Simulation summary

Task: estimate the vdW-DF-cx result for AlB2N3 [P3m1].
Answer: calculated band gap 0.00 eV

Task: estimate the GGA-PBEsol result for C14 Laves phase NbFe2 (-4.5% biaxial strain in (0001), no Poisson relaxation).
Answer: density of states within about 0.4 eV of the Fermi level 1.196 states/eV per atom, spin polarisation near the Fermi level 4.86 %, largest spin moment on one atom 0.520 μB, energy relative to the unstrained cell 112.1 meV/atom and mean in-plane stress, positive in tension -35.77 GPa

Q: What does GGA-PBE give for an atomically thin sheet of Mn2VSbTe5 (biaxially strained in plane by +2%) (remark: doubtful)?
A: The work function is 4.88 eV.

Task: estimate the GGA-PBEsol result for LiLaRu2O6 [Imm2] (remark: doubtful).
Answer: energy of formation -1.82 eV per atom

Q: What does GGA-PBE give for Au7Pd3Sn2Bi3 [P3m1]?
A: The density is 12.54 g/cm³, the mean distance to the nearest neighbour is 2.836 Å, the lattice constant a is 4.610 Å, the lattice constant c is 18.43 Å and the mean distance from the Pd site to its first shell of neighbours is 2.939 Å.

Task: estimate the PBE+D3(BJ) result for IrS2 [Pnma].
Answer: bulk modulus 139 GPa

Task: estimate the GGA-PBE result for MgZnO2 [P-4m2] (+1.5% shear strain between [100] and [001]).
Answer: mean distance to the nearest neighbour 1.989 Å, shortest distance from Mg to its first shell of neighbours 1.981 Å and longest distance from Mg to its first shell of neighbours 1.988 Å

Q: What does GGA-PBE give for K2TaNbO6 [Pmm2]?
A: The calculated band gap is 2.01 eV.
When KTa0.5Nb0.5O3 (alloy) is measured, the band gap is 3.6 eV.

Q: What does rev-vdW-DF2 give for PbSiSe3 [R3m] (+1.6% equibiaxial strain in (0001))?
A: The lattice constant a is 3.722 Å, the lattice constant c is 31.12 Å, the density is 6.301 g/cm³, the mean distance to the nearest neighbour is 2.645 Å, the shortest distance from Se to its first shell of neighbours is 2.554 Å and the longest distance from Se to its first shell of neighbours is 2.768 Å.

Task: estimate the GGA-PBE result for CaPbHf2O6 [P4/mmm] (remark: doubtful: it includes the strain energy of another functional's geometry).
Answer: energy of formation -2.86 eV per atom

Task: estimate the GFN1-xTB (tight binding) result for SnGeSi [Cm] (+0.8% equibiaxial strain in (001)).
Answer: volume 26.0 Å³ per atom

Task: estimate the BLYP result for Ti4Ir7Co [C2/m] (at the lattice parameters of Sc4Ir7Co).
Answer: density of states within about 0.4 eV of the Fermi level 1.325 states/eV per atom

Q: What does DFT-LDA give for Sr3ZrHf2O9 [P4/mmm] (remark: doubtful: it includes the strain energy of another functional's geometry)?
A: The energy of formation is -3.88 eV per atom.

Task: estimate the DFT-LDA result for 1T-TiSe2 [P-3m1] (at 1 GPa).
Answer: volume 19.4 Å³ per atom
When TiSe2 (P-3m1) at ambient pressure is measured, the volume is 21.80 Å³/atom (diffraction).

Task: estimate the GFN1-xTB (tight binding) result for 2H-GaAs.
Answer: bulk modulus 54 GPa
In the lab, GaAs (F-43m) shows a bulk modulus of 74.9 GPa (300 K).

Task: estimate the r²SCAN result for TiTa [Pm-3m] (remark: doubtful: it includes the strain energy of another functional's geometry).
Answer: energy of formation 0.14 eV per atom